DFT results

In experiments on BN (hexagonal, P63/mmc), the band gap is 5.9 eV (monolayer, 298 K, approximate value). Within rev-vdW-DF2, a 2D sheet of orthorhombic boron nitride (Fmm2, No. 42) (2 layers thick) is found to have a calculated bandgap energy of 4.1 eV.
Within DFT-PBE, the L12 Fe3Ni (111) surface (8.0 Å slab) is found to have a calculated bandgap energy of 0.0 eV.
A 2D sheet of rhombohedral BaSnPCl (R3m, No. 160) (2 layers thick) was studied in DFT (LDA) (remark: doubtful: so small a gap may close between the k-points), where its calculated bandgap energy equals 0.0 eV.
Within HSE06@PBE, orthorhombic Cs2PbCdBr3Cl3 (Pmmm, No. 47) is found to have a calculated bandgap energy of 1.8 eV.
Within PBE0+D3(BJ), monoclinic K2Na2H4SeS3 (Cm, No. 8) is found to have a calculated bandgap energy of 4.6 eV.
A 2D sheet of rhombohedral BiInSe2Te (R3m, No. 160) (layer count 1) was studied in DFT-HSE06, where its calculated bandgap energy equals 1.0 eV.
In experiments on NbN (phase not stated), the band gap is 0 eV (a metal, no gap). Within BLYP, tetragonal niobium mononitride (I4_1md, No. 109) is found to have a calculated bandgap energy of 0.3 eV.
When bulk SrCu2Sb2 (P4/nmm) is measured, the band gap is 0 eV (a metal, no gap). Within r2SCAN+D4, the tetragonal SrCu2Sb2 (100) surface (P4/nmm, No. 129) (9.0 Å slab) is found to have a calculated bandgap energy of 0.0 eV.
trigonal ordered PtTe0.5S1.5 (P-3m1, No. 164) was studied in DFT (LDA) (remark: doubtful: the gap is so narrow that the bands may be crossed or inverted), where its calculated bandgap energy equals 0.1 eV.
A sheet of Hf2Sn2TeS3Se4 was studied in DFT (LDA) (remark: doubtful: the gap is so narrow that the bands may be crossed or inverted), where its calculated bandgap energy equals 0.1 eV.
Within PW91, the (100) surface of PbSi2C3 (Imm2) (4.9 Å film) is found to have a calculated bandgap energy of 0.0 eV.
Within HSE06@PBE, the trigonal lanthanum yttrium oxide (11-20) surface (P3m1, No. 156) (3.8 Å slab) is found to have a calculated bandgap energy of 4.3 eV.
Within DFT (LDA), GeSi5 (Imm2) is found to have a calculated bandgap energy of 0.5 eV.
tetragonal Mg4ZrGeO8 (I-4, No. 82) was studied in PBE0+D3(BJ)-ATM, where its calculated bandgap energy equals 5.6 eV.
Within DFT-r2SCAN, a 2D sheet of rhombohedral Zr2N2ClBr (R3m, No. 160) (3 layers thick) is found to have a calculated bandgap energy of 1.6 eV.
Measurements on bulk AlN (adamantine, P63mc) find a band gap of 6.2 eV (300 K). Within HSE06@PBE, the 2H-aluminum nitride (11-20) surface (9.4 Å slab) is found to have a calculated bandgap energy of 4.3 eV.
In experiments on bulk CdO (Fm-3m), the optical gap is 2.5 eV (direct). Within DFT-PBEsol, the wurtzite cadmium(II) oxide (11-20) surface (3.6 Å slab) is found to have a calculated bandgap energy of 1.2 eV.
As measured, bulk Si (diamond, Fd-3m) has a band gap of 1.11 eV (298 K). Within HSE06@PBE, the silicon-I (001) surface (21.7-Å-thick slab passivated with hydrogen) is found to have a calculated bandgap energy of 1.4 eV.
Within vdW-DF2, a (001)-oriented film of ordered Mg0.5Zn0.5O (parent-cubic {100} orientation, with a thickness of about 9 Å) is found to have a calculated bandgap energy of 1.3 eV.
Experiment gives bulk CoB (Pnma) a band gap of 0 eV (a metal, no gap). the orthorhombic cobalt monoboride (100) surface (Pnma, No. 62) (12.7 Å slab) was studied in rVV10, where its calculated bandgap energy equals 0.0 eV.
cubic ordered ZnTe0.75S0.25 (P-43m, No. 215) was studied in DFT-HSE06, where its calculated bandgap energy equals 2.1 eV.
As measured, bulk PbSe (Fm-3m) has a band gap of 0.28 eV (300 K). Within HSE06@PBE, the (001) surface of rock-salt PbSe (Fm-3m) (9.2 Å film) is found to have a calculated bandgap energy of 1.1 eV.
Within HSE06@PBE, triclinic ordered Ga2Se1.5S1.5 (P1, No. 1) is found to have a calculated bandgap energy of 2.0 eV.
Within DFT-PBE, orthorhombic BiTaNbGe2Sb (Imm2, No. 44) is found to have a calculated bandgap energy of 0.0 eV.